{"formula": "Pa3P4", "sg": "I-43d", "case": "As atom occupying a P lattice site (AsP), 1 in 16", "xc": "DFT-PBEsol", "density of states within about 0.4 eV of the Fermi level [states/eV per atom]": 1.310}
{"formula": "NbNi7", "sg": "P-6m2", "case": "Al substituting for Ni (site 3 of 3), 1 in 21", "xc": "DFT (r2SCAN)", "density of states within about 0.4 eV of the Fermi level [states/eV per atom]": 1.073}
{"formula": "Ti3InN2", "sg": "P63/mmc", "case": "neutral Ti-on-In antisite defect (TiIn), 48-atom cell", "xc": "DFT (LDA)", "density of states within about 0.4 eV of the Fermi level [states/eV per atom]": 0.563}
{"formula": "Ca3AuIn3Ge2", "sg": "P31m", "case": "neutral Au-on-Ge antisite defect (AuGe), 27-atom cell", "xc": "MS1", "density of states within about 0.4 eV of the Fermi level [states/eV per atom]": 0.273}
{"formula": "Ni5GeAs", "sg": "P4/mmm", "case": "neutral missing Ge atom (VGe), 28-atom cell", "xc": "hybrid DFT (HSE06)", "remark": "doubtful: the average over energy may be far from the value at the Fermi level itself, and can even change the other way", "density of states within about 0.4 eV of the Fermi level [states/eV per atom]": 0.223}
{"formula": "MgZr3Pd12", "sg": "P4/mmm", "xc": "r2SCAN-L", "density of states within about 0.4 eV of the Fermi level [states/eV per atom]": 0.365}
{"formula": "UNi4Zn", "sg": "F-43m", "xc": "optPBE-vdW", "density of states within about 0.4 eV of the Fermi level [states/eV per atom]": 1.622}
{"formula": "Ta4RuRh3Ga2Al2", "sg": "Imm2", "xc": "HISS", "density of states within about 0.4 eV of the Fermi level [states/eV per atom]": 0.313, "energy of mixing from Ta2Rh2GaAl and Ta2Ru2GaAl in the P-6m2 structure [meV/atom]": -18.75}
{"formula": "Ba5Pd2Bi", "sg": "Fmmm", "case": "neutral Bi-on-Pd antisite, 32-atom cell", "xc": "hybrid DFT (HSE06)", "density of states within about 0.4 eV of the Fermi level [states/eV per atom]": 0.650}
{"formula": "rhombohedral double perovskite Ba2LaIrO6", "case": "N atom occupying an O lattice site (NO), 1 in 18", "xc": "hybrid DFT (HSE06)", "density of states within about 0.4 eV of the Fermi level [states/eV per atom]": 0.010, "net spin moment of the cell [μB]": 3, "largest spin moment on one atom [μB]": 1.045}
{"formula": "BaAg3Sn", "sg": "I4mm", "case": "Zn atom occupying an Ag lattice site (ZnAg) (5-fold site), 1 in 15", "xc": "DFT-PBEsol", "remark": "doubtful: the average over energy may be far from the value at the Fermi level itself, and can even change the other way", "density of states within about 0.4 eV of the Fermi level [states/eV per atom]": 0.431}
{"formula": "Co2B (dicobalt boride)", "sg": "I4/mmm", "xc": "optB88-vdW", "density of states within about 0.4 eV of the Fermi level [states/eV per atom]": 1.244, "spin polarisation near the Fermi level [%]": -35.72, "largest spin moment on one atom [μB]": 0.614, "lab value": "Co2B (tetragonal CuAl2-type, I4/mcm): ordered moment 0.8 μB (for Co)"}
{"formula": "HfTe", "sg": "P-6m2", "xc": "r2SCAN-L", "density of states within about 0.4 eV of the Fermi level [states/eV per atom]": 0.203}
{"formula": "MgNi4As2", "sg": "P42/mnm", "case": "neutral Ni-on-Mg antisite defect (NiMg), 28-atom cell", "xc": "v2-sregTM", "density of states within about 0.4 eV of the Fermi level [states/eV per atom]": 0.631}
{"formula": "InGeGaTe3", "sg": "P3m1", "case": "Si atom occupying a Ga lattice site (SiGa), 1 in 4", "xc": "DFT-PBEsol", "remark": "doubtful", "density of states within about 0.4 eV of the Fermi level [states/eV per atom]": 0.360}
{"formula": "ZrPt6Sn", "sg": "P4/mmm", "case": "Ga atom occupying a Sn lattice site (GaSn), 1 in 4", "xc": "hybrid DFT (HSE06)", "density of states within about 0.4 eV of the Fermi level [states/eV per atom]": 0.279}